The (132) facet of Co (space group No. 225) (stepped surface with (111) terraces, unreconstructed) was studied in RPBE on rescaled PBEsol geometries (remark: not checked against measurements), where its work function equals 4.18 eV. Experimentally, Co (fcc, Fm-3m) has a work function of 5 eV.

Within LDA on rescaled PBEsol geometries, the (100) surface of Ni (space group Fm-3m) (unreconstructed) (remark: not checked against measurements) is found to have a work function of 5.34 eV. In the lab, the (100) surface of Ni (Fm-3m) shows a work function of 5.22 eV ((100) face, photoelectric).

Within PBEsol, the (7 11 9) surface of TiN (space group Fm-3m) (unreconstructed, vicinal to Ti-ended (111), lowest-energy edge termination in PBEsol at midway chemical potentials, whose least coordinated atom is Ti with 3 neighbours, with 1 more N atom per period than the crystal and its terraces would have) (remark: not checked against measurements) is found to have a work function of 4.23 eV.